When a neutral V_Ru center (next to 8 Al, 1 Ni and 5 Ru) in Ru2NiCuAl2 (P4mm, #99) (periodic cell with 24 atoms) is calculated with r²SCAN, the mean outward shift of the defect site's first shell of neighbours is -0.009 Å and the largest shift of a host atom is 0.068 Å. We ran r²SCAN on Rb2NbF2Br4 (C2/m) (remark: doubtful: a missing or small moment may come from starting with too little spin, or none) and found that its density of states within about 0.2 eV of the Fermi level is 0.510 states/eV per atom. We ran GGA-PBEsol on Sn2MgO3 (Pmn21, #31) and found that its onset of strong absorption (10 per μm) is 1.628 eV, its reflectance at 589 nm is 28.02 %, its refractive index at 589 nm is 2.977, its extinction coefficient at 589 nm is 0.853, its refractive index at 193 nm is 1.561 and its extinction coefficient at 193 nm is 1.130. When a Ga_Hg center (site 1 of 3) in BeHg5Te6 (Cm, #8) (1 out of 15) is calculated with r²SCAN, the lattice constant a is 7.837 Å, the lattice constant b is 13.58 Å, the lattice constant c is 7.865 Å, the mean distance from the doped site to its 4 nearest neighbours is 2.697 Å and the change in volume per atom is -0.254 %. When In3N2As (Cm, #8) is calculated with r²SCAN, the lattice constant a is 14.14 Å, the lattice constant b is 3.781 Å and the lattice constant c is 8.883 Å. We ran GGA-PBEsol on Sc5Cu4Al (P4/mmm, #123) (remark: without LO-TO splitting) and found that its highest zone-center phonon frequency is 288 cm-1. We ran HSE on a F_O center (next to 2 Al and 1 As) in AlAsO4 (Cmmm, #65) (1 out of 32) (remark: doubtful: it includes the strain energy of another functional's geometry) and found that its substitution energy is 0.92 eV. When ordered CuIn0.5Al0.5Te2 (I-42m, #121) is calculated with r²SCAN, the calculated smallest direct gap is 0.630 eV. When a Pt_Ni center in WNi3 (Pm-3n, #223) (Pt doping level: 8.33%) is calculated with AM05, the density of states within about 0.4 eV of the Fermi level is 0.418 states/eV per atom. We ran HSE on a neutral Te_Pd center (site 1 of 2) in Pd3AuTe8 (C2/m, #12) (periodic cell with 36 atoms) and found that its density of states within about 0.4 eV of the Fermi level is 0.413 states/eV per atom. We ran HISS+SOC on a neutral V_Pb center (next to 3 S and 3 Se) in MgPb2S2Se (P3m1, #156) (periodic cell with 24 atoms) and found that its calculated widest gap near the Fermi level is 0.875 eV and its calculated gap between filled and empty levels is 0.667 eV. We ran PET-OMat-S (machine-learned potential) on a neutral La_i center in LaSc3Zn4 (P4/mmm, #123) (32-atom host supercell, chemical potentials taken from the elemental phases) and found that its formation energy is 3.23 eV. When UCu2Ge2 (I4/mmm) is calculated with r²SCAN, the density of states within about 0.4 eV of the Fermi level is 0.539 states/eV per atom, the spin polarisation near the Fermi level is 60.15 % and the largest spin moment on one atom is 2.506 μB. In experiments on UCu2Ge2 (I4/mmm), the ordered moment is 1.6 μB (ThCr2Si2 type, for U). When ordered W0.75Mo0.25Si2 (Cmmm, #65) is calculated with r²SCAN, the density of states within about 0.4 eV of the Fermi level is 0.102 states/eV per atom. We ran r2SCAN+rVV10 on a Ta_In center in tetragonal AgInS2 (1 out of 8) (remark: doubtful: the moment doesn't fit the electron count, so bands are partly filled on this k-mesh) and found that its net spin moment of the cell is 1.778 μB and its largest spin moment on one atom is 0.844 μB. We ran PET-OMat-S (machine-learned potential) on a La_Y center in y-Y2Si2O7 (1 out of 8) and found that its substitution energy is 0.24 eV. When RbErO2 (R-3m) is calculated with r²SCAN, the volume is 16.8 Å³/atom. When it is measured, the volume is 16.66 Å³/atom (diffraction). When S substituting for O (site 3 of 3) in Ca2Al2O5 (Ima2) (1 in 20) is calculated with r2SCAN+D3(BJ)-ATM, the calculated widest gap near the Fermi level is 4.433 eV and the calculated gap between filled and empty levels is 4.433 eV. We ran GGA-PBEsol on an Al_Fe center in Ba3FeO4 (R-3c, #167) (1 out of 4) and found that its largest spin moment on one atom is 2.897 μB. We ran HSE on double perovskite Ba2LaIrO6 (R-3, #148) and found that its density of states within about 0.4 eV of the Fermi level is 0.013 states/eV per atom and its largest spin moment on one atom is 1.088 μB. When TiCoAl (P63/mmc, #194) is calculated with GGA-PBEsol, the formation energy is -0.52 eV/atom. We ran GGA-PBEsol on Ga substituting for Sn in Mg2Sn2GeO8 (C2/m) (1 in 4) and found that its net spin moment of the cell is 0.999 μB and its largest spin moment on one atom is 0.205 μB. We ran vdW-DF on HgTl (Pm-3m, #221) and found that its volume is 31.2 Å³/atom. Experimentally, it has a volume of 25.64 Å³/atom (diffraction). When La2AgAu (Pmn21, #31) is calculated with GGA-PBEsol, the energy of mixing from LaAu and LaAg in the Pnma structure is -3.389 meV/atom.